TaNbPt2S6Se2 (Cm), -4.5% biaxial strain in the (001) plane by rVV10 -> V/N 19.2 Å³ per atom
ZnCd3O2S2 (C2) by r2SCAN -> V/N 18.8 Å³ per atom
Sc2RuIn (P4/mmm), at 1.5 GPa by MS-B86bl -> V/N 19.3 Å³ per atom; vs experimental value: Sc2RuIn (P4/mmm) at ambient pressure: volume = 19.23 Å³/atom (293 K, diffraction)
L12 TiPd3 (Pm-3m), +1% biaxial strain in the (001) plane by MEAM (force field) -> V/N 15.0 Å³ per atom; vs experimental value: unstrained TiPd3 (Pm-3m): volume = 13.94 Å³/atom (diffraction)
ZrScRh10 (C2/m), -0.75% uniaxial strain along [100] by r2SCAN -> V/N 14.6 Å³ per atom
LaAgCdP2 (P3m1, no. 156) by PBEsol -> V/N 21.6 Å³ per atom
TiTaGe (P4/nmm, no. 129) by r²SCAN+SOC -> V/N 16.1 Å³ per atom
TiNi3Li2 (P4/mmm, no. 123) by r2SCAN -> V/N 11.7 Å³ per atom
InAl2N3 (I-4m2) by PBEsol -> V/N 12.0 Å³ per atom
AuZn5 (P-62m, no. 189) by LDA -> V/N 13.8 Å³ per atom
InGa2P2Sb (Imm2, no. 44), -2.25% uniaxial strain along [010] by PBEsol -> V/N 24.1 Å³ per atom
BaSr3Te4 (Cmmm) by PET-MAD-S 1.6 (machine-learned potential) -> V/N 39.0 Å³ per atom